[optPBE-vdW] MgCu3Zn2(10-10) surface (P6_3/mmc), film 3.6 angstroms in thickness: theoretical band gap = 0.0 eV
[r2SCAN meta-GGA] TiMo3, slab cut parallel to the (010) plane, t_film ≈ 9 Å, surface ∥ parent {110}_cubic, outermost Ti → Nb: theoretical band gap = 0.0 eV
[HSE06 hybrid DFT] Rb2CaZn2S4(0 1 0) surface (C2/m), film 7.9 angstroms in thickness: theoretical band gap = 2.5 eV
[HSE06 hybrid DFT] Ba2HgO3 (C2/c): theoretical band gap = 2.6 eV
[HSE06 hybrid DFT] Rb2NiCl5(1 0 0) surface (I4mm), film 14.1 angstroms in thickness: theoretical band gap = 1.8 eV
[vdW-DF2] MoVTe4 (Cm): theoretical band gap = 0.0 eV
[HSE06 hybrid DFT] Cr2WMoN4 (P-6m2), (11-20) surface, 4.2 Å film: theoretical band gap = 0.0 eV
[MVS] ZnCdSe2 (Pmn21): theoretical band gap = 2.3 eV; vs experiment: ZnCdSe2 (alloy, F-43m): band gap = 2.1 eV (experimental value quoted from Adachi's 2009 compilation)
[HSE06 hybrid DFT] IrCo5(0 1 0) surface (Cm), film 3.8 angstroms in thickness: theoretical band gap = 0.0 eV
[DFT-LDA] barium metatitanate (BaTiO3) (C2/c), (0 0 1) face, film 11.9 angstroms in thickness: theoretical band gap = 4.0 eV; vs experiment: BaTiO3 (P4mm): band gap = 3.2 eV (undoped)
[r2SCAN+rVV10] FrMnBr3 (P63/mmc) (remark: not the ground state): theoretical band gap = 2.4 eV
[HSE06 hybrid DFT] MgCdHg3Te5 (Imm2), (010) surface, 6.9 Å film: theoretical band gap = 1.6 eV
[HISS] Tl2CrFCl3 (Immm): theoretical band gap = 2.2 eV
[LDA+U] titanium orthosilicate (TiSiO4) (P2_1/c), (0 1 0) face, film 8.8 angstroms in thickness: theoretical band gap = 2.5 eV
[optPBE-vdW] PtCuZn3 (C2/c), (001) surface, 8.7 Å film: theoretical band gap = 0.0 eV
[HSE06 hybrid DFT] calcium zirconium trioxide (CaZrO3), slab cut parallel to the (010) plane, thickness: approx. 10 Å, indexing: ordered cell: theoretical band gap = 2.7 eV
[HSE03] MgHfN2(10-10) surface (R-3m), film 5.5 angstroms in thickness (remark: doubtful: the gap is so narrow that the bands may be crossed or inverted): theoretical band gap = 0.1 eV
[HSE06 hybrid DFT] K3InBr4(1 0 0) surface (I4/mmm), film 6.5 angstroms in thickness: theoretical band gap = 3.9 eV
[HSE06 hybrid DFT] Sc4Ga2AlBN8 (P1): theoretical band gap = 2.7 eV
[HSE06 hybrid DFT] Ti5Co(10-10) surface (P6_3/mmc), film 14.1 angstroms in thickness: theoretical band gap = 0.0 eV
[DFT (PBEsol)] Pt3Cu2In (Cmmm), (010) surface, 18.1 Å film: theoretical band gap = 0.0 eV
[HSE06 hybrid DFT] Co2PdNi6(0 0 1) surface (C2/m), film 14.2 angstroms in thickness: theoretical band gap = 0.0 eV
[r2SCAN meta-GGA] InGaAl2O6 (C2/c), (001) surface, 7.8 Å film: theoretical band gap = 1.8 eV
[DFT (PBEsol)] Ga2Se3S2 (Cm): theoretical band gap = 1.8 eV